Computed values

[Boltzmann equation in r2SCAN+rVV10] DyICl2 in Cmcm, temperature: 300: average lattice thermal conductivity at room temperature (r2SCAN+rVV10) = 2 W/(m K), worst-direction phonon thermal conductivity kph at room temperature (Boltzmann transport, r2SCAN) = 0.67 W/(m K), κph anisotropy ratio (max/min, 300 K, r2SCAN-BTE) = 5.49, mean phonon Γ/ω at room temperature (r2SCAN BTE) = 2.97 %, coherence fraction κC/(κP + κC) at room temperature from r2SCAN BTE calculations = 4.32 %
[Boltzmann equation in r2SCAN+rVV10] Mg3ZnTe4 in I-42m, temperature: 300: average lattice thermal conductivity at room temperature (r2SCAN+rVV10) = 10.94 W/(m K), worst-direction phonon thermal conductivity kph at room temperature (Boltzmann transport, r2SCAN) = 10.80 W/(m K), κph anisotropy ratio (max/min, 300 K, r2SCAN-BTE) = 1.02, mean phonon Γ/ω at room temperature (r2SCAN BTE) = 0.90 %, coherence fraction κC/(κP + κC) at room temperature from r2SCAN BTE calculations = 1.00 %
[Boltzmann equation in r2SCAN+rVV10] Hg2BeTe3 in Cc, temperature: 300: average lattice thermal conductivity at room temperature (r2SCAN+rVV10) = 0.60 W/(m K), worst-direction phonon thermal conductivity kph at room temperature (Boltzmann transport, r2SCAN) = 0.58 W/(m K), κph anisotropy ratio (max/min, 300 K, r2SCAN-BTE) = 1.27, mean phonon Γ/ω at room temperature (r2SCAN BTE) = 5.10 %, coherence fraction κC/(κP + κC) at room temperature from r2SCAN BTE calculations = 15.00 %
[Boltzmann equation in r2SCAN+rVV10] MgZn4Te5 in I-4, temperature: 300: average lattice thermal conductivity at room temperature (r2SCAN+rVV10) = 14.6 W/(m K), worst-direction phonon thermal conductivity kph at room temperature (Boltzmann transport, r2SCAN) = 14.10 W/(m K), κph anisotropy ratio (max/min, 300 K, r2SCAN-BTE) = 1.06, mean phonon Γ/ω at room temperature (r2SCAN BTE) = 1.06 %, coherence fraction κC/(κP + κC) at room temperature from r2SCAN BTE calculations = 0.80 %
[Boltzmann equation in r2SCAN+rVV10] Sr5Bi3O in Pnma, temperature: 300 (remark: without scattering by electrons; metallic, and in good metals electrons carry most of the heat; the lattice part leaves out scattering by electrons, so may be too high): average lattice thermal conductivity at room temperature (r2SCAN+rVV10) = 0.587 W/(m K), worst-direction phonon thermal conductivity kph at room temperature (Boltzmann transport, r2SCAN) = 0.52 W/(m K), κph anisotropy ratio (max/min, 300 K, r2SCAN-BTE) = 1.28
[Boltzmann equation in r2SCAN+rVV10] BiSb3Te3 in R-3m (remark: without scattering by electrons; metallic, and in good metals electrons carry most of the heat; the lattice part leaves out scattering by electrons, so may be too high): average lattice thermal conductivity at room temperature (r2SCAN+rVV10) = 1.5 W/(m K)
[Boltzmann equation in r2SCAN+rVV10] Mg3CdTe4 in P-43m, temperature: 300: average lattice thermal conductivity at room temperature (r2SCAN+rVV10) = 6.62 W/(m K), worst-direction phonon thermal conductivity kph at room temperature (Boltzmann transport, r2SCAN) = 6.62 W/(m K), κph anisotropy ratio (max/min, 300 K, r2SCAN-BTE) = 1.00, mean phonon Γ/ω at room temperature (r2SCAN BTE) = 1.06 %, coherence fraction κC/(κP + κC) at room temperature from r2SCAN BTE calculations = 1.45 %
[Boltzmann equation in r2SCAN+rVV10] HgCdTeSe in I212121, temperature: 300: average lattice thermal conductivity at room temperature (r2SCAN+rVV10) = 0.572 W/(m K), worst-direction phonon thermal conductivity kph at room temperature (Boltzmann transport, r2SCAN) = 0.44 W/(m K), κph anisotropy ratio (max/min, 300 K, r2SCAN-BTE) = 1.48, mean phonon Γ/ω at room temperature (r2SCAN BTE) = 7.19 %, coherence fraction κC/(κP + κC) at room temperature from r2SCAN BTE calculations = 17.66 %
[Boltzmann equation in r2SCAN+rVV10] Mn2V3O8 in P63mc, temperature: 300 (remark: without scattering by spins): average lattice thermal conductivity at room temperature (r2SCAN+rVV10) = 5.6 W/(m K), worst-direction phonon thermal conductivity kph at room temperature (Boltzmann transport, r2SCAN) = 4.93 W/(m K), κph anisotropy ratio (max/min, 300 K, r2SCAN-BTE) = 1.21
[Boltzmann equation in r2SCAN+rVV10] InSCl in Pmmn, temperature: 300: average lattice thermal conductivity at room temperature (r2SCAN+rVV10) = 4.97 W/(m K), worst-direction phonon thermal conductivity kph at room temperature (Boltzmann transport, r2SCAN) = 1.11 W/(m K), κph anisotropy ratio (max/min, 300 K, r2SCAN-BTE) = 7.88, mean phonon Γ/ω at room temperature (r2SCAN BTE) = 3.00 %, coherence fraction κC/(κP + κC) at room temperature from r2SCAN BTE calculations = 2.00 %
[Boltzmann equation in r2SCAN+rVV10] Cu2ZnSiTe2S2 in P1, temperature: 300: average lattice thermal conductivity at room temperature (r2SCAN+rVV10) = 6.3 W/(m K), worst-direction phonon thermal conductivity kph at room temperature (Boltzmann transport, r2SCAN) = 5.87 W/(m K), κph anisotropy ratio (max/min, 300 K, r2SCAN-BTE) = 1.13, mean phonon Γ/ω at room temperature (r2SCAN BTE) = 2.09 %, coherence fraction κC/(κP + κC) at room temperature from r2SCAN BTE calculations = 1.13 %
[Boltzmann equation in r2SCAN+rVV10] CdGa4As4S in Cm, temperature: 300: average lattice thermal conductivity at room temperature (r2SCAN+rVV10) = 12.37 W/(m K), worst-direction phonon thermal conductivity kph at room temperature (Boltzmann transport, r2SCAN) = 10.73 W/(m K), κph anisotropy ratio (max/min, 300 K, r2SCAN-BTE) = 1.42, mean phonon Γ/ω at room temperature (r2SCAN BTE) = 0.90 %, coherence fraction κC/(κP + κC) at room temperature from r2SCAN BTE calculations = 1.00 %
[Boltzmann equation in r2SCAN+rVV10] CdZn4Se5 in I-4, temperature: 300: average lattice thermal conductivity at room temperature (r2SCAN+rVV10) = 8.35 W/(m K), worst-direction phonon thermal conductivity kph at room temperature (Boltzmann transport, r2SCAN) = 8.15 W/(m K), κph anisotropy ratio (max/min, 300 K, r2SCAN-BTE) = 1.04, mean phonon Γ/ω at room temperature (r2SCAN BTE) = 1.35 %, coherence fraction κC/(κP + κC) at room temperature from r2SCAN BTE calculations = 1.98 %
[Boltzmann equation in r2SCAN+rVV10] ScInTe3 in R3m, temperature: 300: average lattice thermal conductivity at room temperature (r2SCAN+rVV10) = 4.18 W/(m K), worst-direction phonon thermal conductivity kph at room temperature (Boltzmann transport, r2SCAN) = 1.30 W/(m K), κph anisotropy ratio (max/min, 300 K, r2SCAN-BTE) = 4.33, mean phonon Γ/ω at room temperature (r2SCAN BTE) = 1.20 %, coherence fraction κC/(κP + κC) at room temperature from r2SCAN BTE calculations = 1.00 %
[Boltzmann equation in r2SCAN+rVV10] cadmium telluride, temperature: 300: average lattice thermal conductivity at room temperature (r2SCAN+rVV10) = 5.49 W/(m K), worst-direction phonon thermal conductivity kph at room temperature (Boltzmann transport, r2SCAN) = 5.49 W/(m K), κph anisotropy ratio (max/min, 300 K, r2SCAN-BTE) = 1.00, mean phonon Γ/ω at room temperature (r2SCAN BTE) = 2.73 %, coherence fraction κC/(κP + κC) at room temperature from r2SCAN BTE calculations = 1.61 %; vs measured: thermal conductivity 7.5 W/(m K) (300 K)
[Boltzmann equation in r2SCAN+rVV10] Th6PtC4 in C2/m, temperature: 300 (remark: without scattering by electrons; metallic, and in good metals electrons carry most of the heat; the lattice part leaves out scattering by electrons, so may be too high): average lattice thermal conductivity at room temperature (r2SCAN+rVV10) = 1.4 W/(m K), worst-direction phonon thermal conductivity kph at room temperature (Boltzmann transport, r2SCAN) = 1.16 W/(m K), κph anisotropy ratio (max/min, 300 K, r2SCAN-BTE) = 1.33
[Boltzmann equation in r2SCAN+rVV10] MgCdSe2 in Pna21, temperature: 300: average lattice thermal conductivity at room temperature (r2SCAN+rVV10) = 4.25 W/(m K), worst-direction phonon thermal conductivity kph at room temperature (Boltzmann transport, r2SCAN) = 3.91 W/(m K), κph anisotropy ratio (max/min, 300 K, r2SCAN-BTE) = 1.21, mean phonon Γ/ω at room temperature (r2SCAN BTE) = 1.22 %, coherence fraction κC/(κP + κC) at room temperature from r2SCAN BTE calculations = 2.34 %
[Boltzmann equation in r2SCAN+rVV10] HgCd4Te5 in I-4, temperature: 300: average lattice thermal conductivity at room temperature (r2SCAN+rVV10) = 1.39 W/(m K), worst-direction phonon thermal conductivity kph at room temperature (Boltzmann transport, r2SCAN) = 1.26 W/(m K), κph anisotropy ratio (max/min, 300 K, r2SCAN-BTE) = 1.17, mean phonon Γ/ω at room temperature (r2SCAN BTE) = 4.02 %, coherence fraction κC/(κP + κC) at room temperature from r2SCAN BTE calculations = 8.01 %
[Boltzmann equation in r2SCAN+rVV10] Sc2GeSe in I41/amd, temperature: 300 (remark: without scattering by electrons; metallic, and in good metals electrons carry most of the heat; the lattice part leaves out scattering by electrons, so may be too high): average lattice thermal conductivity at room temperature (r2SCAN+rVV10) = 27.41 W/(m K), worst-direction phonon thermal conductivity kph at room temperature (Boltzmann transport, r2SCAN) = 20.82 W/(m K), κph anisotropy ratio (max/min, 300 K, r2SCAN-BTE) = 1.47
[Boltzmann equation in r2SCAN+rVV10] Y5Te4I in I4/m, temperature: 300 (remark: without scattering by electrons; metallic, and in good metals electrons carry most of the heat; the lattice part leaves out scattering by electrons, so may be too high): average lattice thermal conductivity at room temperature (r2SCAN+rVV10) = 1.91 W/(m K), worst-direction phonon thermal conductivity kph at room temperature (Boltzmann transport, r2SCAN) = 0.88 W/(m K), κph anisotropy ratio (max/min, 300 K, r2SCAN-BTE) = 4.53
[Boltzmann equation in r2SCAN+rVV10] CdGaSbTe in R3m, temperature: 300: average lattice thermal conductivity at room temperature (r2SCAN+rVV10) = 6.99 W/(m K), worst-direction phonon thermal conductivity kph at room temperature (Boltzmann transport, r2SCAN) = 6.08 W/(m K), κph anisotropy ratio (max/min, 300 K, r2SCAN-BTE) = 1.22, mean phonon Γ/ω at room temperature (r2SCAN BTE) = 1.27 %, coherence fraction κC/(κP + κC) at room temperature from r2SCAN BTE calculations = 0.66 %
[Boltzmann equation in r2SCAN+rVV10] Bi8Te3 in R-3m (remark: without scattering by electrons; metallic, and in good metals electrons carry most of the heat; the lattice part leaves out scattering by electrons, so may be too high): average lattice thermal conductivity at room temperature (r2SCAN+rVV10) = 1.6 W/(m K)
[Boltzmann equation in r2SCAN+rVV10] AgMg2AlS4 in Pmn21, temperature: 300: average lattice thermal conductivity at room temperature (r2SCAN+rVV10) = 2.8 W/(m K), worst-direction phonon thermal conductivity kph at room temperature (Boltzmann transport, r2SCAN) = 2.63 W/(m K), κph anisotropy ratio (max/min, 300 K, r2SCAN-BTE) = 1.07, mean phonon Γ/ω at room temperature (r2SCAN BTE) = 2.25 %, coherence fraction κC/(κP + κC) at room temperature from r2SCAN BTE calculations = 7.12 %
[Boltzmann equation in r2SCAN+rVV10] AgZnGaTe3 in I-42d, temperature: 300: average lattice thermal conductivity at room temperature (r2SCAN+rVV10) = 2.3 W/(m K), worst-direction phonon thermal conductivity kph at room temperature (Boltzmann transport, r2SCAN) = 1.98 W/(m K), κph anisotropy ratio (max/min, 300 K, r2SCAN-BTE) = 1.23, mean phonon Γ/ω at room temperature (r2SCAN BTE) = 2.10 %